Computed values

DFT-PBEsol predicts that FeSc3N (iron scandium nitride) [Pm-3m, #221] has an average volume per atom of 16.1 Å³ per atom.

PET-OMat-S (machine-learned potential) predicts that HfTiSi (hafnium titanium silicide) [P4/nmm, #129] has an average volume per atom of 17.3 Å³ per atom.

rev-vdW-DF2 gives BaSrPt2Ge6 (barium strontium platinum germanide) [Amm2, #38] an average volume per atom of 22.1 Å³ per atom.

DFT-r2SCAN predicts that Na2CdOTe [P4/mmm, #123] has an average volume per atom of 19.4 Å³ per atom.

DFT-HSE06 predicts that Sn4S5 (tin sulfide) [I4/m, #87] has an average volume per atom of 24.4 Å³ per atom.

MACE-MPA-0 (machine-learned potential) gives LaNiMnGe2 [F222] an average volume per atom of 18.5 Å³ per atom.

DFT-r2SCAN gives CaO2 [Pna21] (-3% biaxial strain in the (001) plane) an average volume per atom of 12.0 Å³ per atom.

PET-OMAD-S (machine-learned potential) gives manganese metal (Mn) [R-3m, #166] (under biaxial strain of +1% in the (0001) plane) an average volume per atom of 10.4 Å³ per atom. Experiment gives unstrained Mn (I-43m) a volume of 12.20 Å³/atom (diffraction).

DFT (LDA) gives intermetallic Mo2IrNi [Cmmm, #65] an average volume per atom of 13.5 Å³ per atom.

DFT-PBEsol predicts that Li2CaMgBr5Cl [P1, #1] has an average volume per atom of 24.6 Å³ per atom.

optPBE-vdW gives MgMnNi4Au2N2 [I4/mmm, #139] (remark: not the ground state) an average volume per atom of 12.1 Å³ per atom.

PET-OMat-S (machine-learned potential) gives monoclinic Ba2BiTaO6 (under biaxial strain of +3% in the (100) plane) an average volume per atom of 16.9 Å³ per atom.